DFT results

1. Y4AlS6 [C2]: r2SCAN meta-GGA mean density of states in a window of roughly ±0.4 eV centred on E_F 0.399 states/eV per atom, ΔH_mix relative to Al5S6 (C2/m) and Y5S6 (C2/m) 71.86 meV/atom
2. W4Ta7Mo5 [P-43m]: MS-PBEl enthalpy of formation -0.15 eV/atom
3. V2W [Fd-3m], Mo_V, 1 of 16 replaced: HSE06 hybrid DFT mean density of states in a window of roughly ±0.4 eV centred on E_F 0.460 states/eV per atom
4. Sc3Pd2Zn3 [P-62m], Zn_i⁰, 24-atom supercell, referenced to the pure elements: PET-OMat-S (machine-learned potential) defect formation energy -0.51 eV
5. WSi2C3 [P3m1], Va_C⁰ (next to 4 Si), supercell size: 24 atoms: TM mean density of states in a window of roughly ±0.4 eV centred on E_F 0.336 states/eV per atom
6. HfNbMnCo(110) surface [F-43m], film thickness 8.7 Å: optB88-vdW magnetic moment 0.39 Bohr magnetons per atom
7. TiAu2Sn [P4/mmm], Va_Sn⁰, 32-atom supercell, referenced to the pure elements: r2SCAN meta-GGA defect formation energy 1.72 eV
8. MgAg8In2(100) surface [C2/m], film thickness 14.3 Å: DFT (PBEsol) surface energy γ 0.97 J m-2
9. L12 FePd3 [Pm-3m], Ni_Fe, with 12.5% nickel: PBEsol+DMFT highest long-lived on-site d-electron moment in the paramagnetic (PM) phase 2.989 Bohr magnetons, largest instantaneous d-electron local moment 3.099 Bohr magnetons
10. HgTeCl [P-1], two-dimensional structure, 4-layer slab: rVV10 VBM depth below vacuum 5.54 eV
11. MgCdTe2 [Pmc21], Bi substituting for Mg, 1 in 8: DD-RSH-CAM calculated E_LUMO − E_HOMO 1.343 eV, M_tot per cell 1 Bohr magnetons, largest on-site spin moment 0.409 Bohr magnetons
12. La14YAl [P4/mmm], neutral Al-on-La antisite (site 1 of 5), 32-atom cell: DFT (PBEsol) mean density of states in a window of roughly ±0.4 eV centred on E_F 1.407 states/eV per atom
13. EuNiSi2(001) surface [Cmcm], film thickness 8.0 Å: r2SCAN meta-GGA (remark: not the ground state) mean density of states in a window of roughly ±0.2 eV centred on E_F 1.326 states/eV per atom, DOS spin polarization near E_F 63.30 %, largest on-site spin moment 6.840 Bohr magnetons
14. Ti4GaN2 [Cmcm]: r2SCAN meta-GGA mean density of states in a window of roughly ±0.4 eV centred on E_F 0.451 states/eV per atom
15. V6GaN [R-3]: r2SCAN meta-GGA mean density of states in a window of roughly ±0.4 eV centred on E_F 0.862 states/eV per atom
16. C11b Ti2Pd, Fe_Pd, 1 of 9 replaced: r2SCAN meta-GGA cell parameter a 3.085 Å, unit-cell edge length c 9.906 Å, average of the 8 shortest interatomic distances from the doping site 2.659 Å, relative variation of the volume per atom -1.318 %
17. Ti3Nb [Amm2], (010) surface, 6.3 Å film: r2SCAN meta-GGA work function Φ 3.33 eV
18. wurtzite InP [P63mc], Sb substituting for P, 12.5% Sb: HSE06 hybrid DFT calculated largest energy gap near the Fermi level 0.991 eV, calculated E_LUMO − E_HOMO 0.991 eV [experimental value: InP (P63mc): band gap 1.42 eV (nanostructure, 300 K, photoluminescence)]
19. β-PtO2(110) surface [Pnnm], film thickness 6.4 Å: HSE12 calculated bandgap energy 1.07 eV [experimental value: PtO2 (P-3m1): band gap 1.8 eV (nanostructure, quoted from Jin et al.)]
20. Y3Rh [Pnma]: PET-OMAD-S (machine-learned potential) enthalpy of formation -0.50 eV/atom
21. CdCN2 [R-3m]: DFT-LDA enthalpy of formation -0.08 eV/atom
22. HfMoO4(110) surface [I41/amd], film thickness 3.5 Å: PBEsol+DMFT highest long-lived on-site d-electron moment in the paramagnetic (PM) phase 1.772 Bohr magnetons, largest instantaneous d-electron local moment 2.135 Bohr magnetons
23. Hf2Pt9Zn [P4/mmm], Ti_Hf, 1 of 8 replaced: r2SCAN meta-GGA mean density of states in a window of roughly ±0.4 eV centred on E_F 0.497 states/eV per atom
24. Pt3CuAl6 [P3m1]: DFT (PBEsol) bulk elastic modulus 150 GPa
25. Ag4CuAl3 [P2/m], Va_Ag⁰ (next to 4 Ag, 4 Al and 4 Cu), 32-atom supercell, referenced to the pure elements: OFR2 (remark: doubtful: it includes the strain energy of another functional's geometry) defect formation energy 0.85 eV
26. ordered CdS0.25Se0.25Te0.5 [Amm2], F_i⁰, supercell size: 32 atoms: HSE06 hybrid DFT calculated largest energy gap near the Fermi level 1.416 eV, calculated E_LUMO − E_HOMO 0.000 eV
27. Pd2Sn3 [P63/mmc], Ag substituting for Pd, 1 in 12: mBEEF (remark: doubtful: it includes the strain energy of another functional's geometry) substitutional energy 1.43 eV
28. SnGe5SSe5 [Pm]: DFT (PBEsol) (remark: doubtful: it relaxed to a cell whose proportions differ from the given one's by over 8%) volume per atom 22.2 Å^3/atom
29. TiNbAlN(11-20) surface [P-6m2], film thickness 6.0 Å: r2SCAN+SOC mean density of states in a window of roughly ±0.2 eV centred on E_F 0.583 states/eV per atom
30. Hf5ZrRuS [P1]: HSE06 hybrid DFT (remark: doubtful: it includes the strain energy of another functional's geometry) ΔH_mix relative to Zr6RuS (P-1) and Hf6RuS (P-1) 4.842 meV/atom
31. Cs4Sb2O5 [Cm], Va_Sb⁰ (site 2 of 2), supercell size: 44 atoms: DFT (PBEsol) M_tot per cell 1.047 Bohr magnetons, largest on-site spin moment 0.829 Bohr magnetons
32. K2HSBr [P21/m], Ba_K (7-fold site), 1 of 12 replaced: HSE06 hybrid DFT (remark: doubtful) M_tot per cell 0.500 Bohr magnetons, largest on-site spin moment 0.028 Bohr magnetons